## Ca₂Zn₂As₃ (P1̄)
hybrid DFT (HSE06) results
theoretical max. energy gap near EF: 0.824 eV
theoretical HOMO-LUMO energy gap ΔEHL: 0.824 eV

## Ag3PS4 (Pmn21), Bi substituting for P, 1 in 4
hybrid DFT (HSE06) results
theoretical max. energy gap near EF: 1.368 eV
theoretical HOMO-LUMO energy gap ΔEHL: 1.030 eV
expt.: undoped Ag3PS4 (Pmn21): optical gap 2.43 eV (at room temperature, by diffuse reflectance)